DFT results

Task: estimate the r2SCAN result for a nanosheet of InSbSeTe2 (biaxial in-plane strain ε = +6%).
Answer: hole mass (harmonic mean over directions) 0.606 m_e, energy relative to the unstrained cell 54.11 meV/atom and mean in-plane stress, positive in tension 4.139 N/m

Task: estimate the PBEsol result for orthorhombic CaPb2Zr3O9 (calcium lead zirconium oxide) (#38) (+2% axial strain in the [010] direction).
Answer: volume 14.4 Å³/atom

Task: estimate the PBE+D3 result for AuBr (P42/ncm) (-2.4% biaxial strain in the (001) plane).
Answer: electron effective mass 0.51 m_e

Task: estimate the PBE result for orthorhombic Pb6W2O10Br3Cl (#38) (-1% axial strain in the [001] direction).
Answer: lattice constant a 11.38 Å, lattice constant b 5.744 Å, lattice constant c 13.44 Å, density 7.738 g/cm³, mean distance to the nearest neighbour 2.276 Å and shortest distance from W to its first shell of neighbours 1.734 Å

Q: What does PBEsol give for monoclinic Fe2GaSb (iron gallium antimonide) (#4) (-2.4% biaxial strain parallel to (001))?
A: The density of states within about 0.2 eV of the Fermi level is 0.880 states/eV per atom, the spin polarisation near the Fermi level is -60.58 % and the largest spin moment on one atom is 1.693 μB.

Q: What does LDA give for rhombohedral SiC4 (#160) (-1% biaxial strain parallel to (0001))?
A: The calculated band gap is 0.55 eV.

Task: estimate the WC result for cubic Cr-Co-Cu-Pb compound CrCoCuPb (#216) (remark: doubtful).
Answer: magnetic moment 0.68 μB/atom

Task: estimate the LDA result for orthorhombic SiGe (#51) (-1.6% axial strain in the [001] direction).
Answer: calculated smallest direct gap 0.447 eV

Q: What does Stillinger-Weber (force field) give for a nanosheet of WSeTe (biaxial in-plane strain ε = +3%)?
A: The lowest optical phonon at the zone centre (negative if imaginary) is 130.0 cm⁻¹.

Task: estimate the rev-vdW-DF2 result for trigonal SiH (#164).
Answer: lowest optical phonon at the zone centre (negative if imaginary) 384.2 cm⁻¹

Task: estimate the r2SCAN result for hcp hafnium metal (#194).
Answer: volume 22.4 Å³/atom
Experimentally, it has a volume of 22.38 Å³/atom (diffraction).

Q: What does HSE06 give for antifluorite K2Se (Fm-3m)?
A: The calculated smallest direct gap is 2.989 eV.

Task: estimate the PBEsol result for hexagonal Ta3Al3C5 (tantalum aluminum carbide) (#194) (at 15 GPa).
Answer: change in volume -5.340 %

Task: estimate the PBE result for tetragonal MnGaGe (manganese gallium germanide) (#129) (-0.5% biaxial strain parallel to (100)).
Answer: volume 15.1 Å³/atom

Task: estimate the PBEsol result for Sr2ZnN2 (I4/mmm) (remark: doubtful).
Answer: static dielectric constant 17.4

Task: estimate the PBE result for orthorhombic CdHgBe3Se5 (cadmium mercury beryllium selenide) (#44) (-1.2% axial strain in the [100] direction).
Answer: longest distance from Hg to its first shell of neighbours 2.669 Å and mean transverse strain 0.296 %